Simulation summary

orthorhombic CoPt2Ni2 (Imm2); GGA-PBEsol; formation energy from the elements: -0.02 eV/atom
trigonal InGaSSe (P3m1), -3% biaxial strain parallel to (0001); LDA; calculated bandgap energy: 0.99 eV
rhombohedral PbCdSeTe (R3m); GGA-PBEsol; elastic tensor component C44: 27.61 GPa; ν (Hill average): 0.318; longitudinal wave speed cL in a polycrystal: 3.293 km s⁻¹; transverse acoustic velocity vT in polycrystalline form: 1.700 km s⁻¹; Debye temperature derived from elastic moduli: 185.4 K
hexagonal GaBNP (P-6m2), at the lattice parameters of AlBNP; PBE+D3; calculated smallest direct gap: 0.514 eV
VPt2Si3 (Pmc21), +2% biaxial strain in the (001) plane; r²SCAN; calculated bandgap energy: 0.00 eV
cubic SrF2 (Fm-3m), +1.6% biaxial strain in the (110) plane, other dimensions held; GGA-PBE; me*: 0.52 m0
tetragonal CsScBr2Cl (P4/mmm), +2.25% biaxial strain parallel to (110); rev-vdW-DF2; DOS near EF (about ±0.2 eV): 0.614 states/eV per atom; E(ε) − E(0): 4.861 meV atom⁻¹; avg. in-plane stress (+ = tension): 1.252 GPa
zinc-blende ZnTe; PBE0@PBE; calculated bandgap energy: 2.91 eV; vs experiment: band gap 2.26 eV (cubic, 300 K)
orthorhombic Cd2Mg2S3Te (Pmmm), under 4 GPa pressure; r²SCAN; cell volume per atom: 20.3 Å³/atom
tetragonal Mg3ZnO4 (P4/mmm), under 20 GPa pressure; GGA-PBEsol; calculated smallest direct gap: 4.361 eV
hexagonal Si3Sb4 (P63/m); r²SCAN; DOS near EF (about ±0.4 eV): 0.298 states/eV per atom
ZnGeBr6, sheet; PBE0@PBE; calculated bandgap energy: 3.25 eV
tetragonal SnHfO2S (P4/mmm); GGA-PBEsol; calculated smallest direct gap: 0.623 eV
monoclinic Ga3Al2BN6 (Cm); GGA-PBEsol; shortest B–X distance (X in the first shell): 1.610 angstrom; maximum first-shell bond length around boron: 1.781 angstrom
WMoSTe3 (P3m1), +2.4% uniaxial strain along [1-100]; r²SCAN (remark: doubtful: the gap is so narrow that the bands may be crossed or inverted); calculated bandgap energy: 0.05 eV
trigonal Ta2Re2SeTe7 (P3m1), under 1.5 GPa pressure; r2SCAN+rVV10; cell volume per atom: 25.0 Å³/atom
hexagonal Cr4AlSnC2 (P-6m2), (0001) in-plane biaxial strain of +2.4%, no out-of-plane cell relaxation; revTPSS (remark: doubtful); calculated bandgap energy: 0.00 eV
cubic K (potassium metal) (Fm-3m); WC; calculated bandgap energy: 0.00 eV; vs experiment: K (phase not stated): band gap 0 eV (a metal, no gap)
Al2Cu (P4/mmm); WC; DOS near EF (about ±0.2 eV): 0.296 states/eV per atom; average vF: 10.20 10⁵ m/s
orthorhombic Ga3Al2B3N8 (Pmm2); PBEsol+D3(BJ); calculated smallest direct gap: 1.885 eV
CdI2-type hafnium disulphide; LDA (remark: without LO-TO splitting); highest Γ-point phonon frequency: 335 cm-1; vs experiment: highest zone-centre phonon 340.2 cm⁻¹ (1T, 300 K, Raman scattering)
hexagonal Co2PBr (P-6m2), -0.5% biaxial strain parallel to (0001); r²SCAN (remark: doubtful); DOS near EF (about ±0.2 eV): 0.332 states/eV per atom
InBN2 (Pmn21); MACE-MPA-0+D3(BJ) (machine-learned potential) (remark: without LO-TO splitting); highest Γ-point phonon frequency: 826 cm-1
trigonal TiSnTaS6 (P3m1), +2% biaxial strain parallel to (0001); LDA; DOS near EF (about ±0.2 eV): 0.319 states/eV per atom